DFT-PBEsol run on HfTe (Pnma, No. 62) finished: near-Fermi-level density of states (DOS, window half-width ≈ 0.2 eV) = 0.326 states/eV per atom
PET-MAD-S 1.6 (machine-learned potential) run on VPd₂ (Immm, No. 71), uniaxially strained by -0.8% along [001] finished: mean atomic volume = 14 Å^3/atom; vs experiment: unstrained VPd2 (Immm): volume = 14.18 Å³/atom (diffraction)
DFT-PBEsol run on Mg3Pt2CuGa3 (P-62m) (remark: doubtful: the cell is unstable against strain in DFT) finished: elastic stiffness coefficient c11 = 136.4 GPa, elastic stiffness coefficient c12 = 87.60 GPa, elastic stiffness coefficient c13 = 107.1 GPa, elastic stiffness coefficient c33 = 48.97 GPa, elastic stiffness coefficient c44 = 60.37 GPa
DFT-PBEsol run on Sc₆Al₂O (Fm3̄m, No. 225) finished: near-Fermi-level density of states (DOS, window half-width ≈ 0.2 eV) = 0.943 states/eV per atom, Hill-averaged shear modulus G_H = 53.04 GPa, Young's modulus (Voigt–Reuss–Hill average) = 131.5 GPa, elastic stiffness coefficient c11 = 135.7 GPa, elastic stiffness coefficient c12 = 58.64 GPa, elastic stiffness coefficient c44 = 65.72 GPa